First-principles data

| compound | space group | system | theory | remark | result | experiment |
|---|---|---|---|---|---|---|
| KRbSn2O3 | R-3m | - | SevenNet-0+D3(BJ) (machine-learned potential) | - | formation energy from the elements -1.54 eV/atom | - |
| Zr3NbC4 | R-3m | S substituting for C (next to 6 Zr), 1 in 16 | PBEsol | - | ΔE_sub -1.03 eV | - |
| SrFI | - | two-dimensional crystal | r2SCAN | - | ionization potential (IP) 7.08 eV | - |
| (11-20) rhombohedral BiNaF4 surface | R-3m | film thickness 6.0 Å | r2SCAN | - | ionization potential (IP) 6.45 eV | - |
| Ga2Al3P5 | Cm | Si substituting for Ga, 1 in 6 | PBEsol | - | ΔE_sub 1.21 eV | - |
| trigonal GaIn2Sb3 | P3m1 | In-site Zn (site 1 of 2), 1 of 8 replaced | PBEsol | - | lattice parameter a 4.475 Å; lattice parameter c 11.03 Å; ⟨d_NN⟩ (dopant site, 4-fold coordination) 2.611 Å; relative variation of the volume per atom -2.325 % | - |
| trigonal Ga7InN8 | P3m1 | neutral In-on-Ga antisite defect (site 7 of 7), 48-atom supercell, elemental reference states | MACE-MPA-0 (machine-learned potential) | - | formation energy E_f 1.28 eV | - |
| (11-20) rhombohedral Cd2SSe surface | R3m | film thickness 6.3 Å | PBEsol | - | electron affinity (EA) 4.14 eV | - |
| orthorhombic Al3Ni2Co | Cmmm | neutral vacant Al site (next to 2 Co and 6 Ni), 24-atom supercell, elemental reference states | PBE | - | formation energy E_f 2.63 eV | - |
| MoSeS | - | two-dimensional crystal | PET-OMAD-S (machine-learned potential) | doubtful: the cell and its end members may not have kept one structure | ΔE_mix vs. isostructural 2D MoSe2 and 2D MoS2 -3.294 meV atom⁻¹ | - |
| rhombohedral Au4Th3 | R-3 | - | r2SCAN | - | lattice parameter a 13.80 Å; lattice parameter c 6.289 Å | - |
| (1 0 0) orthorhombic WTa surface | Cmmm | film thickness 9.7 Å | PW91 | - | electron work function 4.04 eV | - |
| monoclinic BaPI | Cc | - | PBE | - | average volume per atom 36.8 Å³ per atom | - |
| tetragonal Ni3Co3Mn2 | P-4m2 | - | PBE | - | lattice parameter a 3.563 Å; lattice parameter c 6.984 Å | - |
| rock-salt CdS | - | - | PBE | - | average volume per atom 20.8 Å³ per atom | CdS (F-43m): volume 24.81 Å³/atom (diffraction) |
| cubic In4AsP3 | P-43m | P-site Ge, 1 of 12 replaced | vdW-DF-cx | doubtful: it includes the strain energy of another functional's geometry | ΔE_sub 1.18 eV | - |
| tetragonal TiSiO4 | I-4m2 | neutral Ti self-interstitial, (001) biaxial strain ε = -1.5% (indexed on the ordered crystal's axes), 24 atoms per cell | PBE | - | total spin moment m_s of the cell 2 μB | - |
| Zn2SeTe | P3m1 | - | PBE | - | calculated largest gap near E_F 0.490 eV; calculated E_LUMO − E_HOMO 0.490 eV | ZnSe0.5Te0.5 (alloy, F-43m): band gap 2.12 eV |
| (0 0 1) orthorhombic Ag3Au surface | Pmmn | film thickness 10.0 Å | PBEsol | - | nearest-neighbor distance averaged over all atoms 2.819 Å; slab thickness between the outermost nuclei 8.723 Å; minimum distance between any two atoms 2.778 Å | - |
| tetragonal SnPb4Se5 | I4/mmm | - | PBE | - | formation energy from the elements -0.54 eV/atom | - |
| trigonal AlInPSb | P3m1 | In-site Cd, 1 of 9 replaced | r2SCAN | - | lattice parameter a 4.183 Å; lattice parameter c 7.129 Å; ⟨d_NN⟩ (dopant site, 4-fold coordination) 2.678 Å; relative variation of the volume per atom -0.923 % | - |
| monoclinic Bi2Sb2STe5 | Pm | two-dimensional crystal, 3 monolayers | LDA | doubtful | ionization potential (IP) 5.45 eV | - |
| monoclinic GaIn3Se3S | Pm | two-dimensional crystal, 1L | PET-OMat-S+D3(BJ) (machine-learned potential) | - | cleavage energy E_cl 0.31 J/m^2 | - |
| (1 0 0) tetragonal TiBrCl surface | P4/nmm | film thickness 6.9 Å | HSE06 | - | ionization potential (IP) 5.57 eV | - |